Simulation summary

Within GFN1-xTB (tight binding), Ga4P3N (Cm) (-1.2% (010) biaxial strain) is found to have a volume per atom of 19.9 A^3/atom.
PbSnSTe (P4/mmm) (under 1 GPa pressure) was studied in DFT (r2SCAN), where its lattice constant a equals 4.387 angstrom, its cell parameter along the c axis equals 6.146 angstrom, its crystallographic density Dx equals 6.819 g/cc, its mean distance to the closest neighbouring atom equals 3.073 angstrom, its shortest bond length from Sn to its first coordination sphere equals 3.073 angstrom and its maximum first-shell Sn–neighbour separation r_max equals 3.102 angstrom.
lonsdaleite Si was studied in DFT (r2SCAN), where its volume per atom equals 20.1 A^3/atom. As measured, Si (Fd-3m) has a volume of 20.02 Å³/atom (298 K, diffraction).
Within DFT (PBEsol), ordered In0.5Al0.5N (P3m1) (in the unit cell of InGaN2) is found to have a mean distance to the closest neighbouring atom of 1.994 angstrom and a mean Al-site bond distance (CN = 4) of 1.985 angstrom.